DFT results

* InCrO3 (indium chromium oxide) in Pna21, ε_biax = +2.4% in the (100) plane: MACE-MPA-0 (machine-learned potential) average volume per atom 11 Å³/atom
* ordered Ta0.25Nb0.75N in C2, C2 configuration, 38% heteroatomic pairs: SCAN (remark: doubtful: it includes the strain energy of another functional's geometry) total energy with respect to the C2 configuration with 50% unlike-atom pairs -0.664 meV atom⁻¹
* titanium(IV) oxide (TiO2) in P3221, +0.8% [1-100] uniaxial strain: r2SCAN meta-GGA E(ε) − E(0) 0.142 meV atom⁻¹, longitudinal stress in uniaxial tension (+) or compression (−) 0.399 GPa
* cubic BaTiO3 in Pm-3m, -1.6% biaxial strain in the (001) plane: PET-OMat-S (machine-learned potential) average volume per atom 13 Å³/atom [lab value: unstrained BaTiO3 (Pm-3m): volume 12.86 Å³/atom (diffraction)]
* Ag-Cu-Sn compound Ag5CuSn6 in P-3m1: DFT (PBEsol) density of electronic states g(E) within roughly 0.4 eV on either side of the Fermi level 0.349 states/eV per atom, Voigt–Reuss–Hill shear modulus 21.30 GPa, polycrystalline Young's modulus (Hill) 58.52 GPa, C11 95.96 GPa, C12 78.65 GPa, C13 51.91 GPa
* Mn2CoNiSb2 (manganese cobalt nickel antimonide) in R3m, under biaxial strain of +1.6% in the (11-20) plane, other dimensions fixed: MACE-MPA-0 (machine-learned potential) E(ε) − E(0) 6.708 meV atom⁻¹, mean in-plane stress σ_∥ (positive = tensile) 3.765 GPa
* Mo3ReS8 (molybdenum rhenium sulfide) in Imm2, +1.5% strain along the [100] axis, no transverse cell relaxation: GFN1-xTB (tight binding) (remark: doubtful: it relaxed to a cell whose proportions differ from the given one's by over 8%) calculated band gap 0.0 eV
* cadmium metasilicate (CdSiO3) in Cm: r2SCAN meta-GGA (remark: doubtful: the gap is so narrow that the bands may be inverted) electron band mass 0.30 m0
* CsLuC2O6 in C2/c, at 5 gigapascals: HSE06@PBE calculated band gap 6.6 eV
* SrPbTi2O6 (strontium lead titanium oxide) in I4mm, -2.25% [001] uniaxial strain: DFT (PBEsol) E(ε) − E(0) 2.153 meV atom⁻¹, longitudinal stress in uniaxial tension (+) or compression (−) -2.692 GPa
* Pt-Cu-Hg compound Pt2CuHg in Fm-3m: DFT (PBEsol) density of electronic states g(E) within roughly 0.2 eV on either side of the Fermi level 0.251 states/eV per atom, mean carrier speed at the Fermi energy 7.801 10⁵ m/s
* PtTe2, sheet: AM05 calculated min. direct gap 1.074 eV